Calculated properties

SrAlGeH in P3m1, #156 by DFT (PBE) -> volume per atom 19.7 A^3/atom
TaNi3 in I4/mmm, on the lattice of TaGa3 by DFT (PBEsol) -> avg. NN distance r<sub>NN</sub> 2.670 Å, average of the 12 shortest interatomic distances from the Ni site 2.802 Å
beta-HgS in F-43m, #216 by PET-OMAD-S (machine-learned potential) -> polycrystalline P-wave velocity 3.183 km/s, transverse sound velocity v<sub>t</sub> of the polycrystalline aggregate 1.362 km/s, θ<sub>D</sub> from the mean sound velocity 156.0 K [expt.: HgS (cinnabar, P3121): longitudinal speed of sound = 2.4 km/s, transverse speed of sound = 1.27 km/s; HgS (phase not stated): Debye temperature = 152 K (calorimetric, extrapolated to 0 K)]
TiN, ε_[001] = +2.4%, uniaxial by DFT (PBE) -> in-plane ρλ product 6.025 10⁻¹⁶ Ω m², c-axis resistivity–mean free path product 6.206 10⁻¹⁶ Ω m², E<sub>strain</sub> 8.787 meV atom⁻¹, σ (uniaxial, tension positive) 11.51 GPa
YScAl<sub>2</sub>N<sub>4</sub> in P4mm, #99 by SCAN (remark: doubtful) -> m<sub>e</sub>* 0.29 m₀
D022 TiAl<sub>3</sub> by r2SCAN meta-GGA -> θ<sub>D</sub> from the mean sound velocity 697.6 K [expt.: Debye temperature = 681 K (single crystal, 295 K, from elastic constants, ultrasonic velocities)]
PtCu<sub>3</sub> in Pm-3m, #221, at a pressure of 9 GPa by DFT (PBEsol) -> volume per atom 11.8 A^3/atom
TaSiB<sub>2</sub> in R-3m, #166, constrained to the TaSiC<sub>2</sub> lattice by r2SCAN meta-GGA -> average DOS within approximately ±0.2 eV of the Fermi level 0.446 states/eV per atom, Fermi velocity averaged over the Fermi surface 6.444 10⁵ m/s, orientationally averaged unscreened plasma frequency 7.687 eV, free-carrier plasma energy in the ab plane 7.787 eV, unscreened plasma frequency along c 7.484 eV, orientation-averaged ρλ product 6.126 10⁻¹⁶ Ω m²
Ru<sub>3</sub>Ag in P4/mmm, #123 by PET-OMAD-S (machine-learned potential) -> volume per atom 14.2 A^3/atom
ZrMoN in P3m1, #156 by MACE-MPA-0 (machine-learned potential) -> frequency of the lowest Γ-point optical mode (negative values denote imaginary frequencies) 77.88 cm⁻¹
BeZn3S4 in P-43m by PET-OMAD-S (machine-learned potential) -> bulk modulus 80 GPa
HfPdPb in F-43m, on the lattice of HfPdSn by GW (G0W0 from PBE) -> calculated E<sub>gap</sub> 0.62 eV
cubic Laves phase SrPd<sub>2</sub> in Fd-3m, #227 by DFT (PBE) -> volume per atom 20.7 A^3/atom [expt.: volume = 19.97 Å³/atom (diffraction)]
TaWVRu in F-43m, #216 by MACE-MPA-0 (machine-learned potential) -> polycrystalline P-wave velocity 5.468 km/s, transverse sound velocity v<sub>t</sub> of the polycrystalline aggregate 2.609 km/s, θ<sub>D</sub> from the mean sound velocity 351.3 K
chromatite (CaCrO<sub>4</sub>) by DFT (PBEsol) -> volume per atom 13.5 A^3/atom [expt.: volume = 13.89 Å³/atom (diffraction)]
CuAg<sub>3</sub>I<sub>4</sub> in P-43m, #215 by GFN1-xTB (tight binding) -> polycrystalline P-wave velocity 3.312 km/s, transverse sound velocity v<sub>t</sub> of the polycrystalline aggregate 1.412 km/s, θ<sub>D</sub> from the mean sound velocity 146.3 K